We ran r2SCAN meta-GGA on AuInSn in #131 and found that its average DOS within approximately ±0.4 eV of the Fermi level is 0.341 states/eV per atom.
When the (010) facet of Ti<sub>3</sub>Ru in #71 (13.3 Å thick) is calculated with r2SCAN+SOC, the work function is 4.50 eV.
When Al3GaPAs2Sb in P1 is calculated with PBE0 (remark: doubtful: it includes the strain energy of another functional's geometry), the Ga<sub>4</sub>PAs<sub>2</sub>Sb–Al<sub>4</sub>PAs<sub>2</sub>Sb mixing energy (I-4 endmembers as reference) is 2.005 meV/atom.
When GeSi7C2 in Cm is calculated with HSE06 hybrid DFT, the average DOS within approximately ±0.4 eV of the Fermi level is 0.038 states/eV per atom.
When a neutral missing Ta atom (VTa) in TaTi<sub>3</sub>C<sub>4</sub> in #65 (pure-element reservoirs, 48-atom supercell) is calculated with r2SCAN+SOC (remark: doubtful: it includes the strain energy of another functional's geometry), the E<sub>form</sub> is 7.88 eV.
We ran r2SCAN meta-GGA on the (10-10) facet of Y<sub>3</sub>RuAl<sub>3</sub>Sn<sub>2</sub> in #189 (18.6 Å thick) and found that its mean nearest-neighbor separation is 2.778 Å, its slab thickness between the outermost nuclei is 17.18 Å and its shortest interatomic distance is 2.603 Å.
We ran HISS on yttrium(III) oxide in #12 and found that its mean atomic volume is 13.4 Å³/atom. Measurements on Y2O3 (Ia-3) find a volume of 15.07 Å³/atom (298 K, diffraction).
We ran r2SCAN meta-GGA on CaZrP in #129 and found that its mean atomic volume is 22.1 Å³/atom.
When a substitutional Li impurity at the Ni site (LiNi) in Ru<sub>2</sub>PtNiAl<sub>4</sub> in #123 (substitution level 1/4) is calculated with r2SCAN meta-GGA, the energy of substitution is 0.92 eV.
When a substitutional Sr impurity at the Ba site (SrBa) in Ba<sub>2</sub>ThAg<sub>2</sub>Se<sub>5</sub> in #12 (substitution level 1/6) is calculated with BEEF-vdW, the computed width of the largest electronic gap close to E<sub>F</sub> is 1.263 eV and the computed ε(lowest unoccupied) − ε(highest occupied) is 1.263 eV.
When the (111) facet of Sc<sub>6</sub>In<sub>2</sub>O in #225 (10.3 Å thick) is calculated with r2SCAN+D3(BJ), the surface formation energy is 1.54 J/m².
We ran r2SCAN meta-GGA on Hf<sub>3</sub>ZrTa<sub>4</sub>Nb<sub>4</sub> in #8 and found that its mean atomic volume is 19.3 Å³/atom.
We ran r2SCAN meta-GGA on the (010) facet of CuBSe<sub>2</sub> in #33 (7.3 Å thick) and found that its computed minimum direct band gap is 1.845 eV.
When the (110) facet of TiTa<sub>2</sub>Ru<sub>4</sub>Al in #123 (8.7 Å thick) is calculated with HSE06 hybrid DFT, the work function is 4.64 eV.
When the (110) facet of CaY<sub>2</sub>Au<sub>3</sub> in #123 (10.1 Å thick) is calculated with HSE12s+SOC, the work function is 3.17 eV.
When a neutral S-on-W antisite (SW) (next to 6 Te) in W<sub>2</sub>STe<sub>3</sub> in #31 (simulation box of 24 atoms) is calculated with rVV10, the computed ε(lowest unoccupied) − ε(highest occupied) is 0.000 eV.
When a 2D sheet of ZrPtSSe<sub>3</sub> in #8 (1L nanosheet) is calculated with MS-PBEl, the electron band mass is 0.41 m_0.
When a substitutional Al impurity at the Sn site (AlSn) in Pd<sub>6</sub>SnBi<sub>2</sub> in #8 (substitution level 1/4) is calculated with PBEsol+DMFT, the largest lasting magnetic moment of any d shell in the paramagnetic regime is 0.018 Bohr magnetons and the max. instantaneous d moment is 0.699 Bohr magnetons.
We ran HSE06 hybrid DFT on the (100) surface of CaCuSn in P4/nmm (8.9 Å film) and found that its computed E<sub>gap</sub> is 0.00 eV.
We ran HSE06+D3 on a 2D sheet of CdCl2-type nickel(IV) oxide (1L nanosheet) and found that its computed minimum direct band gap is 3.292 eV and its hole effective mass m<sub>h</sub>* harmonically averaged over directions is 1.566 m_0.
When the (010) facet of HgZn<sub>4</sub>SeTe<sub>4</sub> in #8 (4.3 Å thick) is calculated with HISS, the computed E<sub>gap</sub> is 3.21 eV.
When Sr substituting for Ba in BaSbAs in P21/m (1 in 8) is calculated with HSE06 hybrid DFT, the average DOS within approximately ±0.4 eV of the Fermi level is 0.251 states/eV per atom.
When a (010) film of Ca2MnO4 (about 14 Å thick (on the ordered crystal's own axes), with Mg for the outermost Ca) is calculated with PBEsol+DMFT, the largest lasting magnetic moment of any d shell in the paramagnetic regime is 3.042 Bohr magnetons and the max. instantaneous d moment is 3.232 Bohr magnetons.
We ran r2SCAN+D4 on a neutral missing Cs atom (VCs) in elpasolite caesium sodium bismuth chloride (pure-element reservoirs, 30-atom supercell) and found that its E<sub>form</sub> is 5.72 eV.